DFT results

When RuInSn [P4/mbm, no. 127] (1 + 1 superlattice) is calculated with AM05 (remark: doubtful: it includes the strain energy of another functional's geometry), the enthalpy of formation is -0.11 eV atom⁻¹.
We ran DFT-r2SCAN on CuHg2GaSe2S2 [Cm, no. 8] (2 + 2 superlattice) and found that its enthalpy of formation is -0.41 eV atom⁻¹.
We ran SCAN+rVV10 on BaSrO8 [P2/m, no. 10] (2 + 2 superlattice) (remark: doubtful: it includes the strain energy of another functional's geometry) and found that its enthalpy of formation is -1.12 eV atom⁻¹.
We ran DFT-PBEsol on IrGe [Pnma, no. 62] and found that its enthalpy of formation is -0.33 eV atom⁻¹. In experiments on it, the formation enthalpy is -66.21 kJ/mol (direct synthesis calorimetry).